First-principles data

We ran DFT-PBE on cubic Cl6CsKTe in F-43m, no. 216 (uniaxial strain ε = +2% along [110]) (remark: doubtful) and found that its volume is 33.0 Å³ per atom.
When CoAl3 in Pm-3m is calculated with DFT-PBE, the volume is 13.6 Å³ per atom.
We ran MACE-MPA-0 (machine-learned potential) on monoclinic CCrNTi in Cm, no. 8 (under biaxial strain of -2.4% in the (001) plane) and found that its volume is 8.5 Å³ per atom.
We ran PET-OMat-S (machine-learned potential) on hexagonal Au2In in P63/mmc, no. 194 and found that its volume is 19.8 Å³ per atom.
We ran SCAN on tetragonal Co3Fe in P4/mmm, no. 123 and found that its volume is 10.9 Å³ per atom.
We ran PET-MAD-S 1.6 (machine-learned potential) on cubic AgBr6K2W in Fm-3m, no. 225 and found that its volume is 31.1 Å³ per atom.
When orthorhombic Co2PdPt in Cmmm, no. 65 is calculated with EAM (force field), the volume is 13.0 Å³ per atom.
When rock-salt lanthanum monoantimonide (under biaxial strain of -1% in the (001) plane) is calculated with PET-OMat-S (machine-learned potential), the volume is 34.5 Å³ per atom. Experiment gives unstrained LaSb (Fm-3m) a volume of 33.93 Å³/atom (diffraction).
When orthorhombic Ag2Al2Cu in Immm, no. 71 is calculated with DFT-PBE, the volume is 15.9 Å³ per atom.
We ran rSCAN on cubic elemental silver (Ag) in Fm-3m, no. 225 and found that its volume is 17.2 Å³ per atom. Experimentally, it has a volume of 17.06 Å³/atom (diffraction).
When Na2TaNbO6 in R3 is calculated with DFT-PBE, the volume is 12.3 Å³ per atom.
We ran DFT-PBEsol on CuTlSe2 in I-42d and found that its volume is 25.2 Å³ per atom. Measurements on it find a volume of 24.81 Å³/atom (diffraction).
When monoclinic MnO6S2 in P21/c, no. 14 is calculated with PBE+U, the volume is 15.0 Å³ per atom.
When orthorhombic zinc germanium dinitride (ZnGeN2) in Ima2, no. 46 is calculated with PET-OMAD-S (machine-learned potential), the volume is 13.3 Å³ per atom. In the lab, ZnGeN2 (Pna21) shows a volume of 11.40 Å³/atom (diffraction).
When TiTa5C6 in P-3m1 is calculated with PET-OMAD-S (machine-learned potential), the volume is 10.8 Å³ per atom.
We ran SevenNet-l3i5 (machine-learned potential) on rhombohedral CuNbO3 in R3c, no. 161 and found that its volume is 11.5 Å³ per atom. Experiment gives CuNbO3 (C2/m) a volume of 13.54 Å³/atom (diffraction).
We ran DFT (LDA) on 1T-HfS2 in P-3m1 and found that its volume is 20.5 Å³ per atom.
When monoclinic Al2AuBi2 in C2/c, no. 15 (uniaxial strain ε = -0.5% along [001]) is calculated with DFT-PBEsol, the volume is 23.4 Å³ per atom.
We ran MACE-MPA-0 (machine-learned potential) on rhombohedral BiFe2O6Ti in R3, no. 146 (under biaxial strain of -1% in the (0001) plane) and found that its volume is 12.1 Å³ per atom.
When monoclinic CsH2O4Sb in P21, no. 4 (under biaxial strain of -0.75% in the (001) plane) is calculated with DFT-PBE, the volume is 18.4 Å³ per atom.
We ran DFT-PBEsol on orthorhombic Co2Ni3Si10 in Immm, no. 71 (under biaxial strain of -1% in the (001) plane) and found that its volume is 12.5 Å³ per atom.
When tetragonal MoN4NbTi2 in P4/mmm, no. 123 (P = 4 GPa) is calculated with PET-OMat-S (machine-learned potential), the volume is 10.0 Å³ per atom.
We ran DFT-PBEsol on GaAlO3 in Cm (-1.5% biaxial strain in the (001) plane) and found that its volume is 9.8 Å³ per atom.
When cubic NiSiV in F-43m, no. 216 is calculated with PET-OMat-S (machine-learned potential), the volume is 13.6 Å³ per atom.
When BC8 elemental tin is calculated with DFT (LDA), the volume is 30.2 Å³ per atom. Experiment gives Sn (I41/amd) a volume of 27.06 Å³/atom (298 K, diffraction).
We ran MACE-MPA-0 (machine-learned potential) on monoclinic AlN6Sc5 in C2/m, no. 12 and found that its volume is 11.0 Å³ per atom.
We ran DFT-PBEsol on hexagonal scandium monoarsenide (ScAs) in P63/mmc, no. 194 (relaxed from the NiAs structure type) and found that its volume is 20.5 Å³ per atom. When ScAs (Fm-3m) is measured, the volume is 20.39 Å³/atom (diffraction).
We ran DFT-PBEsol on monoclinic AgLiNa6S4 in C2/m, no. 12 (under biaxial strain of -2% in the (010) plane) and found that its volume is 22.3 Å³ per atom.
When cubic rhenium(VI) oxide is calculated with PET-OMAD-S (machine-learned potential), the volume is 13.2 Å³ per atom. Measurements on it find a volume of 13.02 Å³/atom (diffraction).
We ran DFT-r2SCAN on hexagonal AsIr in P63/mmc, no. 194 and found that its volume is 16.6 Å³ per atom.
When rhombohedral Al3GaS6 in R3, no. 146 (under biaxial strain of +0.8% in the (0001) plane) is calculated with PET-OMat-S (machine-learned potential), the volume is 18.0 Å³ per atom.
We ran PET-OMAD-S (machine-learned potential) on orthorhombic Al2AsBP2 in Imm2, no. 44 and found that its volume is 17.9 Å³ per atom.